Computed values

With r²SCAN, we obtain for NaSr2DyF8 (I-4m2) an electron density-of-states effective mass of 0.54 m_e, a NC (300 K) of 1e+19 per cm³, an energy offset of the second conduction band from the first of 0.84 eV, a mh of 3.8 m_e, a density of states effective mass of holes of 4.2 m_e and a NV (300 K) of 2.2e+20 per cm³.
With r²SCAN, we obtain for Rb2MgSn (Cmcm) an EFG Vzz (Rb) of -2.43 ×10²¹ V/m², a rubidium electric field gradient (EFG) asymmetry parameter of 0.35, a size of the Rb NMR quadrupolar coupling CQ of 7.83 MHz, a highest nuclear quadrupole resonance frequency of rubidium of 3.99 MHz, an EFG Vzz (Mg) of -4.03 ×10²¹ V/m² and a magnesium electric field gradient (EFG) asymmetry parameter of 0.10.
Measurements on KCdCl3 (Pnma) find a refractive index of 1.708 (powder, at 589 nm, middle principal value, grain immersion in white light) and a refractive index of 1.7 (powder, at 589 nm, least principal value, grain immersion in white light). Calculations on KCdCl3 (Pnma) with r2SCAN+rVV10 shifted to the HSE06 gap yield a na(589 nm) of 1.78, a refractive index nb at 589 nm of 1.80 and a refractive index nc at 589 nm of 1.79.
With r²SCAN, we obtain for Rb3AsO3 (P2_13) a volume of 22.3 Å³/atom.
With HSE, we obtain for SrGa2Ge2O8 (P21/c) a computed lowest direct bandgap of 5.15 eV and a computed Eg^SOC of 5.15 eV.
With r²SCAN, we obtain for TiMnPd2 (I4/mmm) an EFG Vzz (Ti) of 0.39 ×10²¹ V/m², a titanium electric field gradient (EFG) asymmetry parameter of 0.00, a size of the Ti NMR quadrupolar coupling CQ of 2.31 MHz, a highest nuclear quadrupole resonance frequency of titanium of 0.496 MHz, an EFG Vzz (Mn) of -0.89 ×10²¹ V/m² and a manganese electric field gradient (EFG) asymmetry parameter of 0.00.
With r2SCAN+rVV10, we obtain for KLiInBr3 (P21/m) a formation energy relative to the convex hull of 47 meV/atom, an E_coh of 3.04 eV per atom and a density ρ of 3.34 g/cm3.
With r2SCAN+rVV10 shifted to the HSE06 gap, we obtain for FrAgThS3 (Cmcm) a long-wavelength limit of the optical refractive index n∞ of 2.30, a high-frequency dielectric constant of 5.28, a n(589 nm) of 2.42, a long-wavelength Δn of 0.160, an optical birefringence at 589 nm of 0.199 and a Vd of 14.
With r2SCAN+rVV10, we obtain for CsTl2LaI6 (R3) a mean Cs Bader volume of 41.1 Å^3, a mean Tl Bader volume of 34.1 Å^3, a mean La Bader volume of 23.5 Å^3 and a mean I Bader volume of 55.6 Å^3.
With r²SCAN, we obtain for Fe4Ni3 (I4/mmm) a reflectivity at 450 nm of 56 %, a reflectivity at 550 nm of 61 %, a reflectivity at 633 nm of 60 % and a reflectivity at 650 nm of 60 %.
Calculations on PrTmS3 (P2_1/m) with r2SCAN shifted to the HSE06 gap yield a refractive index at 24° from [001] at a wavelength of 589 nm of 2.76, a refractive index nb at 589 nm of 2.77 and a refractive index n at 13° from [100] (λ = 589 nm) of 2.79.
Calculations on La2Pt4Sn3Bi (P-4m2) with r²SCAN yield a volume of 23.4 Å³/atom.